C14 ScMn2 (P63/mmc) / HSE06 / m_spin(Mn): 4.20 μB
Sm2Mn3Sb4S12 (C2/m) / vdW-DF2 (remark: 4f moments left out) / m_spin(Mn): 4.18 μB
manganese phosphorus trisulfide (C2/m, No. 12) / HSEsol / m_spin(Mn): 4.42 μB [measured: ordered moment 4.43 μB (for Mn, by neutron diffraction)]
MnPt (P4/mmm) / HSEsol / m_spin(Mn): 4.25 μB [measured: ordered moment 4.3 μB (powder, for Mn, 295 K, neutron diffraction)]
C1b MnPtSn / LAK / m_spin(Mn): 4.18 μB [measured: ordered moment 3.52 μB (cubic half-Heusler, for Mn, 2 K, powder neutron diffraction)]
Heusler Mn2VGa (Fm-3m, No. 225) / optB86b-vdW / m_spin(Mn): 1.33 μB / m_spin(V): 0.69 μB [measured: ordered moment 1.28 μB (for Mn, with roughly 8% anti-site disorder, at 6 K, by neutron diffraction), ordered moment 0.71 μB (for V, 295 K, neutron diffraction at room temperature)]
barium manganese fluoride (Cmc21, No. 36) / r2SCAN+U / m_spin(Mn): 4.20 μB [measured: ordered moment 4.8 μB (for Mn, neutron diffraction)]
B20 manganese monosilicide (P213, No. 198) / revTPSS / m_spin(Mn): 1.00 μB [measured: ordered moment 0.4 μB (cubic B20, for Mn, 0 K)]
Mn3O4 (I41/amd) / r2SCAN / m_spin(Mn): 3.91 μB [measured: ordered moment 4.2 μB (give or take 0.1, for Mn²⁺ on the tetrahedral site, the largest, at 10 K, by neutron diffraction, on a powder of the natural mineral)]
Mn5Si3O12 (Ia-3d, No. 230) / revPBE / m_spin(Mn): 4.34 μB
Mn2ZnAs2 (P-3m1, No. 164) / PBE / m_spin(Mn): 3.30 μB
α-MnS (Fm-3m) / PBE0 / m_spin(Mn): 4.43 μB [measured: ordered moment 5 μB (α, for Mn, 4.2 K)]
hexagonal Mn5Si3 (P63/mcm) / PBEsol / m_spin(Mn): 1.80 μB [measured: ordered moment 2.3 μB (for Mn, the largest of the sites' moments)]
manganese(II) iodide (P-3m1, No. 164) / PBE+D3 (remark: D3 may have made this false) / m_spin(Mn): 4.37 μB [measured: ordered moment 4.6 μB (CdI2 type, for Mn, helimagnetic phase)]
SrMn2As2 (P-3m1, No. 164) / optB86b-vdW / m_spin(Mn): 3.48 μB [measured: ordered moment 3.6 μB (trigonal CaAl2Si2-type, for Mn, neutron diffraction)]
Be3Mn4Si3O12S (P-43n) / PBE+U / m_spin(Mn): 4.13 μB